Q: What does DFT-PBE give for Co2PtNi (Cmmm) (in the Co2PtPd lattice)?
A: The DOS within ~0.2 eV of EF is 1.321 states/eV per atom, the average Fermi velocity is 2.748 10⁵ m/s, the spin polarization P close to the Fermi level is -75.23 %, the largest single-site spin moment (m_max) is 1.875 Bohr magnetons, the orientationally averaged unscreened plasma frequency is 5.964 eV and the orientationally averaged ρλ figure of merit is 6.801 10⁻¹⁶ Ω m².

Q: What does hybrid DFT (HSE06) give for an atomically thin sheet of SnSc2Se2Te2?
A: The calculated energy band gap is 0.2 eV.

Q: What does PET-OMAD-S (machine-learned potential) give for Sr3HfTiO7 (I4mm) (+2.4% uniaxial strain along [100])?
A: The mean atomic volume is 14 Å3/atom.

Q: What does rVV10 give for Ti2GaAl (P4/mmm) (uniaxially strained by +4.5% along [110], zero transverse strain)?
A: The DOS within ~0.2 eV of EF is 0.878 states/eV per atom and the average Fermi velocity is 3.341 10⁵ m/s.

Task: estimate the DFT (r2SCAN) result for Ba3TaTi2O9 (P4/mmm) (+3% strain applied along the [110] axis) (remark: doubtful).
Answer: DOS within ~0.4 eV of EF 0.202 states/eV per atom

Q: What does DFT-PBE give for Li2SbNbO6 (R3)?
A: The crystallographic density Dx is 5.027 g cm⁻³, the average nearest-neighbor distance is 1.977 Å, the a-axis lattice constant is 5.185 Å, the unit cell dimension c is 13.81 Å and the Sb-site bond length averaged over the 6 nearest neighbours is 2.007 Å.

Task: estimate the DFT-PBEsol result for CuAgAl2Se4 (I-4).
Answer: effective mass of electrons 0.11 m0

Task: estimate the DFT (LDA) result for hexagonal cadmium(II) selenide (+3% strain applied along the [11-20] axis).
Answer: minimum optical phonon frequency ω_min at the Γ point (imaginary modes negative) 31.43 cm-1

Task: estimate the DFT-PBEsol result for TaSiCSn (Pmm2) (-1.5% strain applied along the [001] axis).
Answer: DOS within ~0.2 eV of EF 0.651 states/eV per atom

Q: What does PBE+D3(BJ) give for WSeTe (P-6m2) (+2% isotropic strain within the (0001) plane)?
A: The lattice strain Δd/d0 of the (0001) planes is -0.808 %.

Q: What does optB88-vdW give for LaBi2 (Cmce) (remark: doubtful: it includes the strain energy of another functional's geometry)?
A: The ΔEf is -0.7 eV/atom.

Q: What does DFT-PBE give for ZrRuN2 (R-3m) (+1% biaxial strain in the (0001) plane)?
A: The lattice strain Δd/d0 of the (0001) planes is -0.777 %.

Task: estimate the DFT-PBE result for FeMnPdNi (Pmmm) (+2% strain applied along the [010] axis).
Answer: mean atomic volume 13 Å3/atom

Q: What does DFT (LDA) give for In2CN (R-3m) (remark: without LO-TO splitting)?
A: The highest phonon wavenumber at q = 0 (without LO–TO splitting) is 509 cm-1.

Q: What does rev-vdW-DF2+U give for NbV3O8 (Cmmm)?
A: The DOS within ~0.4 eV of EF is 0.360 states/eV per atom, the spin polarization P close to the Fermi level is 99.95 % and the largest single-site spin moment (m_max) is 1.454 Bohr magnetons.

When NbN (Fm-3m) is measured, a = 4.41 Å (NaCl type (B1)) and the density is 8.47 g/cm³ (δ, cubic, B1 (rock-salt), calculated from X-ray lattice constants).
Q: What does DFT-PBE give for cubic niobium(III) nitride?
A: The a-axis lattice constant is 4.421 Å, the crystallographic density Dx is 8.219 g cm⁻³, the average nearest-neighbor distance is 2.210 Å and the minimum distance from Nb to any other atom is 2.210 Å.

Q: What does DFT (r2SCAN) give for Al2PAs (P-4m2)?
A: The minimum optical phonon frequency ω_min at the Γ point (imaginary modes negative) is 134.0 cm-1.

In the lab, TaSi2 (P6422) shows a shear modulus of 151 GPa (295 K, resonant ultrasound spectroscopy), a Young's modulus of 359 GPa (295 K, resonant ultrasound spectroscopy) and a Poisson's ratio of 0.19 (295 K, resonant ultrasound spectroscopy).
Task: estimate the DFT (r2SCAN) result for TaSi2 (P6/mmm).
Answer: GH 53.12 GPa, Young's modulus (Voigt–Reuss–Hill average) 144.7 GPa, ΔE (vs. P6422 phase) 533.7 meV per atom and Voigt-Reuss-Hill Poisson ratio ν_VRH 0.362

Task: estimate the DFT-PBE result for AgCuIn2Se4 (Fmm2).
Answer: crystallographic density Dx 5.487 g cm⁻³ and average nearest-neighbor distance 2.521 Å

Q: What does DFT-PBE give for IrPtPd2Si4 (Pm)?
A: The DOS within ~0.2 eV of EF is 0.236 states/eV per atom.

Task: estimate the DFT-PBEsol result for Ta4CN (P31m) (-0.5% isotropic strain within the (0001) plane).
Answer: a-axis lattice constant 5.285 Å, unit cell dimension c 9.843 Å, crystallographic density Dx 15.69 g cm⁻³, average nearest-neighbor distance 2.146 Å, shortest N–neighbor distance in the first coordination shell 2.136 Å and longest N–neighbour distance in the first coordination sphere 2.159 Å

Task: estimate the DFT-PBE result for SnReSe4 (P3m1) (remark: doubtful: it includes the strain energy of another functional's geometry).
Answer: ΔEf -0.1 eV/atom

Q: What does DFT (LDA) give for Pt2Ni3Ge2Si3 (P3m1) (remark: doubtful: it includes the strain energy of another functional's geometry)?
A: The ΔEf is -0.1 eV/atom.

Experiment gives HfO2 (phase not stated) a formation enthalpy of -271 kcal/mol (298 K).
Task: estimate the DFT-PBE result for rutile hafnium dioxide (P42/mnm).
Answer: ΔEf -3.6 eV/atom

Q: What does DFT (LDA) give for Sn2SeTe (Amm2) (+1.5% isotropic strain within the (001) plane) (remark: doubtful)?
A: The calculated Eg (direct) is 0.389 eV.

Q: What does DFT-PBEsol give for VWO5 (Pmn21) (under 6 GPa)?
A: The a-axis lattice constant is 3.785 Å, the lattice constant b is 3.766 Å, the unit cell dimension c is 11.94 Å, the crystallographic density Dx is 6.140 g cm⁻³, the average nearest-neighbor distance is 1.801 Å and the first-shell ⟨d⟩ at the V site is 1.628 Å.

Q: What does PBE+U give for FeB2O4F (P1)?
A: The largest single-site spin moment (m_max) is 4.320 Bohr magnetons.

Experimentally, unstrained SrZrO3 (tetragonal perovskite, I4/mcm) has a density of 5.3 g/cm³ (1173 K, theoretical density). Experimentally, unstrained SrZrO3 (tetragonal, I4/mcm) has a = 5.85, c = 8.295 Å (high-temperature form, above 900 C).
Q: What does DFT-PBE give for tetragonal strontium zirconium oxide (-1.6% strain applied along the [001] axis)?
A: The a-axis lattice constant is 5.842 Å, the unit cell dimension c is 8.269 Å, the crystallographic density Dx is 5.340 g cm⁻³, the average nearest-neighbor distance is 2.197 Å, the shortest Sr–neighbor distance in the first coordination shell is 2.619 Å and the longest Sr–neighbour distance in the first coordination sphere is 2.921 Å.

Measurements on unstrained NaRhO2 (R-3m) find a band gap of 1.8 eV (298 K, UV-vis diffuse reflectance).
Q: What does DFT (LDA) give for O3-NaRhO2 (R-3m) (+3% biaxial strain in the (0001) plane, other dimensions held)?
A: The calculated Eg (direct) is 1.281 eV.

In the lab, LaCo12B6 (R-3m) shows a saturation moment per atom of 0.285 μB (5 K, at 5 T).
Q: What does DFT-PBE give for LaCo12B6 (R-3m)?
A: The net magnetic moment μ is 0.4 μB per atom.

Q: What does DFT-PBE give for WTiCGe (R3m) (in the WTiCSi lattice)?
A: The calculated energy band gap is 0.0 eV.

Measurements on Fe (Im-3m) find a volume of 11.73 Å³/atom (diffraction).
Task: estimate the DFT-PBE result for elemental iron (Fe) (I4/mmm).
Answer: mean atomic volume 11 Å3/atom